1. TiO2 (titania) [P21/c, No. 14]: DD-r²SCANH calculated smallest valence-to-conduction band gap at the same k-point 6.936 eV; vs experiment: TiO2 (anatase, I41/amd): smallest direct gap = 3.98 eV (experiment quoted from earlier work)